| Compound | Symmetry | Case | Functional | Remark | Result | experiment |
|---|---|---|---|---|---|---|
| isolated neutral Be–Ru atom pair | - | lowest electronic state found, interaction energy divided by the bare nuclear Coulomb repulsion | scalar-relativistic r2SCAN | not checked against measurements | screening function Φ(R = 0.125 Å) 0.402; screening function Φ(R = 0.15 Å) 0.349; screening function Φ(R = 0.2 Å) 0.273; screening function Φ(R = 0.25 Å) 0.221; screening function Φ(R = 0.3 Å) 0.179; screening function Φ(R = 0.35 Å) 0.143 | - |
| low-density amorphous InGaZnO4 (5.24 g/cm³) | - | O atom (bonded to 1 In, 2 Ga and 1 Zn; to 1 In, 1 Ga and 1 Zn without the defect; 3.38 Å from the defect) at an O vacancy (charge 0; the missing O was bonded to 1 In, 2 Ga and 1 Zn; nearest metals Zn at 1.7 Å, Ga at 1.8 Å, Ga at 1.9 Å, In at 2.5 Å and Zn at 3.7 Å) | LAK on r2SCAN geometries | such values missed their lab check; a learned potential made the glass | nuclear quadrupole coupling constant C_Q of ¹⁷O -1.58 MHz | - |
| VSi2 | P6222 | (10-13) surface, outer planes as cut: Si/Si2/V/Si2 at depths of 0.0/0.3/0.6/0.9 Å | r2SCAN+rVV10//rev-vdW-DF2 | not checked against measurements | work function φ 4.82 eV | VSi2 (P6422): work function = 4.63 eV (photoemission in ultrahigh vacuum) |
| free-standing (010) slab of monoclinic (P21/c) HfO2 with 6 cation layers | - | clean film held at -1.5% biaxial lattice strain | r2SCAN+rVV10 | not checked against measurements | average bond length d_avg in cation layer 1 from the surface (mean of both sides of the slab) 2.065 angstrom; average bond length d_avg in cation layer 2 from the surface (mean of both sides of the slab) 2.115 angstrom; average bond length d_avg in cation layer 3 from the surface (mean of both sides of the slab) 2.109 angstrom | - |
| β-ZrF4(100) surface | - | ligand transfer F* + TiCl4 → Cl* + TiFCl3, which hands Cl to a top Zr atom (originally bonded to 6 F), 1.54 nm² supercell | r2SCAN+rVV10 | not checked against measurements | ΔE_ads before reaction (negative if bound) -0.97 eV; overall reaction energy, separated reactants to separated products 0.04 eV; reaction energy with products still adsorbed, relative to the separated reactants -0.60 eV; E_des of the gaseous product 0.64 eV | - |
| amorphous MoO3 with 4.1 OH per nm² (a model of molybdenum's native oxide) | - | reaction OH* + H2 → H* + H2O, 1.46 nm² cell | optB88-vdW//r2SCAN+rVV10 | r2SCAN+rVV10 missed its lab check on barriers; a higher saddle may lie on the way; a lower path may exist; one patch of a glass that a learned potential made | ETS − EIS, with the adsorbed state as initial state (IS) 1.36 eV; apparent activation energy relative to the separated reactants 1.22 eV | - |
| cubic yttrium oxide | - | nitrogen substituting for oxygen (N_O), charge +2, spin 1/2, about C1 symmetry, nucleus: O with 4 Y at 2.17 to 2.35 Å, 4.65 Å from the atom with the most spin | r2SCAN on HSE06 geometries | - | ¹⁷O quadrupolar coupling constant CQ -0.89 MHz; integrated spin magnetization in the atom's Voronoi volume 0.009 electrons | - |
| the gas-phase ion-pair formation e⁻ + Zn(MeCp) → Zn⁺ + MeCp⁻ + e⁻ | - | - | CCSD(T)//ωB97X-D3(BJ) | not checked against measurements | Eth (thermochemical, 0 K) 8.59 eV | - |
| bare Si(111), with adatoms and rest atoms (2×2) | - | surface Si atom (bonded to 3 Si; 0.7 Å below the surface's top heavy atom; one of 3 alike) | r2SCAN on r2SCAN+rVV10 geometries | the real surface's full reconstruction is left out | Bader charge on Si in the ground state 0.30 e; Q_Bader of Si (final state, incl. core-hole charge) -1.09 e | - |
| C at the coincidence interface of Ru(0001) with two sheets of graphene | - | one solute atom per 0.82 nm², matched at 13:16 surface cells, rotated by 13.9°, graphene strained by -1% and -1% | RPBE+D4 | not checked against measurements; an idealized interface, with no sites tried inside the graphene | E_seg,min (from a bulk Ru interstitial site, negative if bound) -0.47 eV | - |
| non-crystalline In–Ga–Zn oxide with [In]:[Ga]:[Zn] = 4:1:1 | - | O vacancy (charge +1; the missing O was bonded to 4 In; nearest metals In at 2.2 Å, In at 2.2 Å, In at 2.3 Å, In at 2.7 Å and In at 3.8 Å) | DFT-r2SCAN | not checked against measurements; a learned potential made the glass; it may ionize in a larger cell; this form is never the stable one in HSE06 | standard deviation of the full EPR spectrum due to In, Ga and H hyperfine splittings 187.9 mT; rms width of the whole ESR spectrum from In, Ga and H hyperfine coupling with the dominant nucleus omitted 95.2 mT; unpaired-spin participation ratio relative to the cell size (about 170 atoms) 0.120 | - |
| reaction Al(iPr-amd)I2* → Al(iPr-amd)I* + I* on Al-terminated θ-CuAl2(001) | - | iPr-amd: N,N'-diisopropylacetamidinate | rev-vdW-DF2 | this method puts whole depositions too far uphill | surface reaction energy ΔE, each adsorbate in its own cell -0.33 eV | - |
| hydroxylated anatase TiO2(001) with 4.7 terminal OH/nm² | - | reaction O-H* + (O)2Ti(OiPr)2* → (O)3Ti(OiPr)* + iPrOH (later ligand exchange; following O-H* + Ti(OiPr)4 → O-Ti(OiPr)3* + iPrOH and then O-H* + O-Ti(OiPr)3* → (O)2Ti(OiPr)2* + iPrOH; the grafted Ti is bonded to two O of the surface), 1.28 nm² supercell | HSE06-D3(BJ)//r2SCAN+rVV10 | r2SCAN+rVV10 missed its lab check on barriers; may be largely strain | Ea 0.53 eV; reverse reaction barrier relative to the adsorbed product state 0.11 eV; overall energy barrier including desorption (largest rise from any state to a later one) 1.17 eV | - |
| Ti→Al substitution (Ti in place of Al) at the Σ3 (112)[1-10] symmetric tilt GB in CsCl-structure RhAl | - | A = 0.87 nm² per solute | RPBE | not checked against measurements | solute-induced change in the work of separation per solute atom in the Rice-Wang model, lowest-energy site on either fracture surface (negative = embrittling) -0.17 eV | - |
| isolated neutral B–Ti atom pair | - | lowest state found, E(AB) − E(A) − E(B) | scalar-relativistic r2SCAN | not checked against measurements; r2SCAN's free Ti atom has a configuration that isn't the lowest in CCSD(T) | interaction energy ΔE_int at 1.2 Å 5.405 eV; interaction energy ΔE_int at 1.3 Å 2.462 eV; interaction energy ΔE_int at 1.4 Å 0.603 eV; interaction energy ΔE_int at 1.5 Å -0.563 eV; interaction energy ΔE_int at 1.6 Å -1.266 eV | - |
| a single Co adatom on Ru(0001) with a quarter monolayer of C | - | - | RPBE | not checked against measurements; the added element's arrangement is assumed | adatom migration barrier for hopping in the most favorable direction 0.634 eV | - |